Calculated properties

WC gives double perovskite Ba₂FeMoO₆ an average DOS within approximately ±0.2 eV of the Fermi level of 0.187 states/eV per atom, a spin polarization around the Fermi energy of -100 % and a maximum local spin moment of 3.554 Bohr magnetons. Experimentally, it has an ordered moment of 4.1 μB (for Fe, give or take 0.1, at 10 K, by neutron diffraction, on a powder).
PET-OMat-S (machine-learned potential) gives trigonal Hg₂Cd₂S₃Se (space group P3m1) a second-order elastic constant C44 of 14.06 GPa, a νH of 0.351, a longitudinal sound speed in the polycrystalline material of 3.406 km/s, an aggregate shear-wave velocity VS of 1.633 km/s and a θD from elastic constants of 181.1 K.
PBE predicts that orthorhombic TiSiO₄ (space group Cmmm) (biaxial ε∥ = -2%, (001) plane) has a longest O bond length in the first coordination shell of 1.969 Å and a strain perpendicular to the (001) plane of 1.246 %.
PBEsol gives orthorhombic FeNi₃ (space group Cmmm) (in the unit cell of PdNi₃) an average DOS within approximately ±0.2 eV of the Fermi level of 1.174 states/eV per atom, a ⟨vF⟩ of 2.572 10⁵ m/s, a spin polarization around the Fermi energy of -72.14 %, a maximum local spin moment of 2.804 Bohr magnetons, a directionally averaged bare plasma frequency of 5.959 eV and a bulk resistivity × MFP, directional mean of 6.652 10⁻¹⁶ Ω m². Measurements on unstrained Fe0.25Ni0.75 (Pm-3m) find an ordered moment of 3.1 μB (single crystal, for Fe, 300 K, atomically ordered, neutron scattering).